HfTiBr6 (Fm-3m)
functional: SevenNet-l3i5 (machine-learned potential)
remark: not the ground state; without LO-TO splitting
top zone-centre optical mode: 213 cm-1

Y5FeAg4 (P4/mmm)
functional: MACE-MPA-0 (machine-learned potential)
remark: without LO-TO splitting
top zone-centre optical mode: 146 cm-1

In4Ga2N3As3 (P-4m2)
functional: PET-MAD-S 1.6 (machine-learned potential)
remark: without LO-TO splitting
top zone-centre optical mode: 491 cm-1

W3Ru4Ti (I4/mmm)
functional: HSE
remark: without LO-TO splitting
top zone-centre optical mode: 327 cm-1

PbZnSnS3 (P3m1)
functional: GGA-PBEsol
remark: without LO-TO splitting
top zone-centre optical mode: 253 cm-1

rock-salt InP (Fm-3m)
functional: HSE
remark: without LO-TO splitting
top zone-centre optical mode: 151 cm-1
expt.: InP (F-43m): highest zone-centre phonon 304 cm⁻¹ (at room temperature, by Raman scattering, on a single crystal)

YZr3N4 (P6_3/mmc)
functional: GGA-PBEsol
remark: without LO-TO splitting
top zone-centre optical mode: 535 cm-1

Li2RaSiSe4 (I-42m)
functional: PET-MAD-S 1.6 (machine-learned potential)
remark: without LO-TO splitting
top zone-centre optical mode: 407 cm-1